Calculated properties

PET-OMat-S (machine-learned potential) run on InGaAl2O6 [Cm, no. 8], (010) biaxial strain, ε = -1.5% finished: cell volume per atom = 10.9 Å^3/atom
DFT (PBE) run on In2AlPSb2 [P3m1, no. 156] finished: cell volume per atom = 30.9 Å^3/atom
DFT (PBEsol) run on D022 VNi3 [I4/mmm, no. 139] finished: cell volume per atom = 10.8 Å^3/atom; vs measured: volume 11.14 Å³/atom (diffraction)
r2SCAN+D3(BJ) run on Al2PAs [R3m, no. 160], -0.5% strain applied along the [1-100] axis finished: cell volume per atom = 21.3 Å^3/atom
DFT (r2SCAN) run on LiInSe2 [Pna21] finished: cell volume per atom = 26.4 Å^3/atom
SevenNet-l3i5 (machine-learned potential) run on TiGa3N4 [Pm-3m, no. 221] finished: cell volume per atom = 9.9 Å^3/atom
PET-OMAD-S+D3(BJ) (machine-learned potential) run on GaAlP2 [P-4m2] finished: cell volume per atom = 19.8 Å^3/atom
MEAM (force field) run on NiCu [Pm-3m, no. 221] finished: cell volume per atom = 11.3 Å^3/atom
MACE-MPA-0 (machine-learned potential) run on Sc2ZrN2S2 [P-6m2, no. 187] finished: cell volume per atom = 17.0 Å^3/atom
DFT (PBE) run on tetragonal Mo2N, (110) biaxial strain, ε = +2% finished: cell volume per atom = 12.4 Å^3/atom; vs measured: unstrained Mo2N (I41/amd): volume 11.76 Å³/atom (diffraction)
DFT (PBE) run on WC-type NbN [P-6m2, no. 187] finished: cell volume per atom = 10.9 Å^3/atom; vs measured: volume 10.44 Å³/atom (diffraction)
EAM (force field) run on tetrataenite (NiFe) finished: cell volume per atom = 10.3 Å^3/atom; vs measured: volume 11.49 Å³/atom (diffraction)
DFT-LDA run on CdI2-type MgI2 finished: cell volume per atom = 32.1 Å^3/atom; vs measured: volume 34.18 Å³/atom (150 K, diffraction)
DFT (PBEsol) run on Zr3Al3C5 [P63/mmc] finished: cell volume per atom = 12.0 Å^3/atom
MACE-MPA-0 (machine-learned potential) run on Al5SbAs4 [R3m, no. 160] finished: cell volume per atom = 24.4 Å^3/atom
DFT (PBEsol) run on Ga5AlSb6 [P3m1, no. 156], (11-20) biaxial strain, ε = +1.5% finished: cell volume per atom = 29.3 Å^3/atom